| formula | space group | case | method | remark | ionization energy [eV] | observed |
|---|---|---|---|---|---|---|
| orthorhombic SnSiO4(010) surface | No. 18 | 7.4 Å film | PBEsol | - | 7.1 | - |
| alpha-germanium monoselenide | No. 62 | 2D form, 1 layer | r2SCAN | - | 4.6 | GeSe (orthorhombic layered, Pnma): ionisation energy 5.48 eV (XPS) |
| rhombohedral Sn2SSe(11-20) surface | No. 166 | 8.3 Å film | LAK | - | 4.6 | - |
| tetragonal Si3GeSn2(100) surface | No. 119 | 4.1 Å film, hydrogen-capped | PBEsol | - | 4.8 | - |
| orthorhombic titania (TiO2) | No. 62 | (001) surface, 9.0 Å film | PBEsol | - | 6.6 | TiO2 (P42/mnm): ionisation energy 7.36 eV (single crystal, (001) face, photoelectron spectroscopy) |
| PdSe2 | Pa-3 | (001) surface, 6.3 Å film | r2SCAN | - | 5.3 | - |
| rhombohedral Ba2OS(11-20) surface | No. 166 | 8.3 Å film | HSEsol | - | 4.5 | - |
| rhombohedral GaAl3As3Bi(11-20) surface | No. 160 | 10.3 Å film | r2SCAN | - | 4.9 | - |
| tetragonal GeSiO4(110) surface | No. 109 | 6.5 Å film | PBEsol | - | 8.5 | - |
| tetragonal LaBiO2I2 | No. 99 | 2D form, 2 layers | PBE+D4 | doubtful | 6.4 | - |
| Sn3SSe5 | - | 2D form | r2SCAN | doubtful | 6.5 | - |
| ScTlS2 | P63/mmc | (11-20) surface, 7.6 Å film | PBE | - | 4.8 | - |
| rhombohedral Pb2SSe(11-20) surface | No. 166 | 8.6 Å film | PBEsol | - | 4.7 | - |
| trigonal InYAl2N4(11-20) surface | No. 156 | 6.8 Å film | PBEsol | - | 4.4 | - |
| BiSbTe3 | - | sheet | HSEsol | - | 5.6 | - |
| YOCl | - | sheet | PBEsol | - | 7.3 | - |
| Al2AsP | Pmc21 | (010) surface, 6.8 Å film | PBE | - | 5.3 | - |
| trigonal Al5InSb6(10-10) surface | No. 157 | 13.1 Å film | HSE06 | - | 5.3 | - |
| wurtzite magnesia(10-10) surface | - | 11.4 Å film | HSE06 | - | 6.5 | MgO (Fm-3m): ionisation energy 6.7 eV (MIES) |
| alpha-quartz germania(0001) surface | - | 5.8 Å film | r2SCAN | - | 8.6 | - |
| monoclinic Ga2PAs(100) surface | No. 12 | 13.1 Å film | PBE+D3 | - | 4.5 | - |
| Cd2ZnS2Se | Imm2 | (010) surface, 8.3 Å film | PW91 | - | 5.8 | - |
| rhombohedral InSbTe3 | No. 160 | 2D form, 2 layers | PBE+D3(BJ) | doubtful | 4.5 | - |
| monoclinic In4AlSb5(010) surface | No. 8 | 4.6 Å film | vdW-DF-C09 | - | 4.8 | - |